At the PET-OMat-S (machine-learned potential) level, Sn6Ge3Pb2Si (C2, monoclinic) shows an energy of formation of 0.1 eV/atom.
According to PW91, Sn4PbS3Te2 (R3m) (remark: doubtful: it includes the strain energy of another functional's geometry) has an energy of formation of -0.4 eV/atom.
At the revPBE level, TiSiC2 (P3m1, trigonal) (remark: doubtful: it includes the strain energy of another functional's geometry) shows an energy of formation of -0.2 eV/atom.
According to r2SCAN+SOC, ordered In0.125Ga0.875Se (P-42m, tetragonal) (remark: doubtful: it includes the strain energy of another functional's geometry) has an energy of formation of -0.4 eV/atom.
At the DFT (LDA) level, SnZrPbBaO6 (Pmm2, orthorhombic) shows an energy of formation of -2.7 eV/atom.
According to PW91, MoW3Se5STe2 (Pm, monoclinic) (remark: doubtful: it includes the strain energy of another functional's geometry) has an energy of formation of -0.5 eV/atom.
At the DFT-r2SCAN level, V2NbC3 (P-3m1) shows an energy of formation of -0.6 eV/atom.
At the SevenNet-0 (machine-learned potential) level, MnP (Pnma) shows an energy of formation of -0.6 eV/atom. In experiments on it, the formation enthalpy is -27 kcal/mol (298 K).
According to DFT-PBE, ordered Cd0.6Zn0.4Te (Imm2, orthorhombic) has an energy of formation of -0.5 eV/atom.
At the DFT-PBE level, RhRu3 (Pmmn, orthorhombic) shows an energy of formation of 0.0 eV/atom.
At the DFT-PBE level, Al3Mo3Si2Ge (C2, monoclinic) shows an energy of formation of -0.3 eV/atom.
At the PBE+D3(BJ) level, VMo2WS6O2 (Cm, monoclinic) shows an energy of formation of -1.2 eV/atom.
According to rVV10, orthorhombic copper diselenide (remark: doubtful: it includes the strain energy of another functional's geometry) has an energy of formation of 0.0 eV/atom. In experiments on CuSe2 (Pnnm), the formation enthalpy is -0.149 eV per atom (at 298 K, by calorimetry).
At the SevenNet-0 (machine-learned potential) level, ordered Sn0.5Ge0.5O2 (C2, monoclinic) shows an energy of formation of -1.5 eV/atom.
At the PBE+SOC level, Sb4SeSTe4 (Pm, monoclinic) (remark: doubtful: it includes the strain energy of another functional's geometry) shows an energy of formation of -0.1 eV/atom.
At the DFT-PBE level, HfV2Si (Fm-3m, cubic) (remark: doubtful: it includes the strain energy of another functional's geometry) shows an energy of formation of -0.1 eV/atom.
At the MACE-MPA-0+D3(BJ) (machine-learned potential) level, InScO3 (R32, rhombohedral) shows an energy of formation of -2.8 eV/atom.
According to PBE+D3(BJ), GaInSeTe (P3m1, trigonal) has an energy of formation of -0.4 eV/atom.
According to DFT (LDA), Hg2PI (R3m) (remark: doubtful: it includes the strain energy of another functional's geometry) has an energy of formation of -0.1 eV/atom.
At the DFT-r2SCAN level, Au2Ag7In2Sn (Amm2) (remark: doubtful: it includes the strain energy of another functional's geometry) shows an energy of formation of 0.0 eV/atom.
At the vdW-DF-cx level, a freestanding sheet of SnHfS3Se (Cm, monoclinic) (1 monolayer) (remark: doubtful: it includes the strain energy of another functional's geometry) shows an energy of formation of -0.9 eV/atom.
At the DFT-PBE level, Ca2PbSnO6 (C2/m) shows an energy of formation of -2.0 eV/atom.
According to PBE+D3(BJ), aluminum antimonide (remark: doubtful: it includes the strain energy of another functional's geometry) has an energy of formation of -0.1 eV/atom. As measured, it has a formation enthalpy of -50.4 kJ/mol (zincblende, 298.15 K).
At the DFT-PBE level, Nb4Ta4C7P (Imm2, orthorhombic) shows an energy of formation of -0.3 eV/atom.